Al₄As₃P [P4̄3m]
functional: DFT (LDA)
calculated Eg (direct): 1.380 eV

GeBi₄Te₇ [P3̄m1], (0001) in-plane biaxial strain of +3%, no out-of-plane cell relaxation
functional: HSE06@PBE
calculated Eg (direct): 0.644 eV
experiment: unstrained GeBi4Te7 (P-3m1): band gap 0.22 eV (0 K)

wurtzite ZnO [P63mc], +0.8% uniaxial strain along [1-100]
functional: HSE06@PBE
calculated Eg (direct): 2.450 eV
experiment: unstrained ZnO (wurtzite, P63mc): band gap 3.37 eV (bulk)

monoclinic cesium hydrogen sulfate
functional: LAK
calculated Eg (direct): 6.157 eV

Sr₂ZrTiO₆ [I4/m], -0.75% isotropic strain within the (100) plane
functional: DFT (PBE)
calculated Eg (direct): 2.784 eV

Bi₄SeTe₅, 2D sheet, +2% uniaxial strain along the shortest lattice vector
functional: HSE06@PBE
calculated Eg (direct): 1.658 eV

delafossite copper aluminum oxide [R3̄m]
functional: hybrid DFT (HSE06)
calculated Eg (direct): 3.998 eV

K2RbBiCl6 [Fm-3m]
functional: HSE06@PBE
calculated Eg (direct): 4.898 eV

zirconium titanate [P4̄m2]
functional: GW (G0W0 from PBEsol)
calculated Eg (direct): 4.093 eV
experiment: ZrTiO4 (alloy, Pbcn): band gap 3.65 eV (diffuse reflectance at room temperature)

TaVO₅ [Pm]
functional: HSEsol
calculated Eg (direct): 2.253 eV

strontium dialuminate [C2/c], uniaxially strained by -2.4% along [100]
functional: HSE06@PBE
calculated Eg (direct): 5.607 eV
experiment: SrAl4O7 (C2/c): optical gap 5.11 eV (powder, doped with 15% Dy3+, combustion synthesis, UV absorption)

InGaN2 [P3m1], +0.75% uniaxial strain along [1-100]
functional: HSE06@PBE
calculated Eg (direct): 1.320 eV
experiment: In0.5Ga0.5N (alloy, wurtzite, P63mc): band gap 1.75 eV (film, 295 K, optical absorption)